Simulation summary

| Crystal | Space group | System | Method | Remark | Result | lab value |
|---|---|---|---|---|---|---|
| CuZrSiAs | P4/nmm | - | optB88-vdW | doubtful: it includes the strain energy of another functional's geometry | energy of formation -0.55 eV per atom | - |
| TaTiCN | R3m | (112̄0) surface, film thickness 9.2 Å | PET-OMAD-S (machine-learned potential) | - | surface energy 3.25 J/m² | - |
| IrTiO₄ | Cmmm | (0 1 0) surface, film thickness 12.9 Å | DFT (PBEsol) | - | surface energy 0.97 J/m² | - |
| ordered Cd₀.₅Mg₀.₅S | P3m1 | Mn substitutional on Cd, 1 in every 9 substituted | DFT (PBE) | - | lattice constant a 4.109 Å; lattice constant c 6.646 Å; mean distance from the doped site to its 4 nearest neighbours 2.418 Å; change in volume per atom -1.043 % | - |
| beta-Zn₂BaAs₂ | I4/mmm | - | vdW-DF | - | density of states within about 0.4 eV of the Fermi level 0.039 states/eV per atom | - |
| VScB₂ | P2₁/m | - | PET-OMat-S (machine-learned potential) | - | lowest optical phonon at the zone centre (negative if imaginary) 185.2 cm⁻¹ | - |
| ScInN2 | P4/mmm | (110) surface, 9.1 Å film | DFT (PBEsol) | - | ionization potential 3.86 eV | - |
| chalcopyrite CuGaSe2 | I-42d | - | PW91 | doubtful: it includes the strain energy of another functional's geometry | energy of formation -0.43 eV per atom | formation enthalpy = -0.8203 eV/atom |
| ordered Hf₀.₅Zr₀.₅N | P6̄m2 | (112̄0) surface, film thickness 9.5 Å | DFT (PBE) | - | mean distance to the nearest neighbour 2.186 Å; distance between the film's outermost nuclei 7.925 Å; shortest distance between two atoms 2.072 Å | - |
| beta-WP₂ | - | (0 1 0) surface, film thickness 11.1 Å | DFT (PBE) | - | work function 4.91 eV | - |
| AlInS₂O | C2 | - | RPBE+D3 | - | computed band gap 0.44 eV | - |
| CrLiF₄ | P2/m | - | HSEsol | - | computed band gap 4.99 eV | - |
| AlRu₂Nb | P4/mmm | - | DFT (PBE) | - | energy of formation -0.58 eV per atom | - |
| SnSi₅ | Cm | - | DFT (PBE) | - | highest zone-centre vibration of the computed cell 486.7 cm⁻¹ | - |
| TaSnSe4 | P2/m | sheet, 1 layer | optB86b-vdW | - | density of states within about 0.2 eV of the Fermi level 0.428 states/eV per atom | - |
| SnSi2Ge3 | P3m1 | neutral O interstitial, 24-atom cell, from the pure elements | DFT (PBEsol) | - | defect formation energy -2.31 eV | - |
| TaHfB₂ | P4/mmm | N substitutional on B (next to 4 Hf and 2 Ta), 1 in every 16 substituted | r2SCAN meta-GGA | doubtful | substitution energy -3.36 eV | - |
| AlB2-type ZrB2 | P6/mmm | - | PET-OMat-S (machine-learned potential) | - | volume 10.3 Å³ per atom | volume = 10.18 Å³/atom (diffraction) |
| MoSeS | C2/m | - | DFT-LDA | - | hole mass (harmonic mean over directions) 0.795 m_e | - |
| ordered Si₀.₅Ge₀.₅ | Iba2 | neutral Si vacancy, 32-atom supercell, Si-rich conditions | DFT (PBEsol) | - | defect formation energy 1.19 eV | - |
| CoNi | P4/mmm | (110) surface, 6.9 Å film | DFT (PBEsol) | - | mean distance to the nearest neighbour 2.391 Å; distance between the film's outermost nuclei 5.103 Å; shortest distance between two atoms 2.381 Å | - |
| BiSbSeTe2 | C2/m | - | rSCAN | doubtful: the gap is so narrow that the bands may be crossed or inverted | computed smallest direct gap 0.079 eV | - |
| RhCo₃Ru₂ | P3m1 | - | PET-OMat-S (machine-learned potential) | doubtful: the cell and its end members may not have kept one structure | energy of mixing from RuCo2 and RuRh2 in the P-3m1 structure 21.35 meV/atom | - |
| Hf2TiSnS8 | Cm | sheet, 1 layer | PBE+D3(BJ) | - | mean distance to the nearest neighbour 2.493 Å; height between the outermost atoms 3.117 Å; lattice constant a 3.571 Å; lattice constant b 12.43 Å | - |
| FeNiB2 | Amm2 | (010) surface, 7.0 Å film | DFT-LDA | - | net moment 0.11 μB per atom | - |
| 1T-HfSe2 | P-3m1 | sheet, 3 layers | PBE+D3(BJ) | - | ionization potential 5.44 eV | - |
| MgZnCd3O5 | Cm | - | DFT (PBEsol) | doubtful: the gap is so narrow that the bands may be inverted | mean electron mass 0.07 electron masses | - |
| In3Al2As4Sb | P1 | - | HSE06@PBE | - | computed band gap 1.00 eV | - |
| HfTaTe4 | - | Sc substituting for Hf in a sheet, 25% Sc | DFT (PBEsol) | - | work function 4.67 eV | - |
| TiHfS₂Se₂ | P2/m | isolated sheet, 2-layer slab | PBE+D3(BJ) | - | mean distance to the nearest neighbour 2.494 Å; height between the outermost atoms 9.054 Å; mean spacing of the layers 5.868 Å | - |
| Zn₄Cd₄S₆TeSe | Fmm2 | - | DFT (PBE) | - | energy of formation -0.64 eV per atom | - |
| CuSe₂ | Pnnm | (1 0 0) surface, film thickness 15.0 Å | DFT (PBE) | doubtful: it includes the strain energy of another functional's geometry | surface energy 0.32 J/m² | - |